Computed values

formula  symmetry  method  theoretical lowest direct bandgap [eV]  measured
beta-InSe  No. 194  hybrid DFT (HSE06)  0.87  band gap = 1.27 eV (300 K, optical absorption)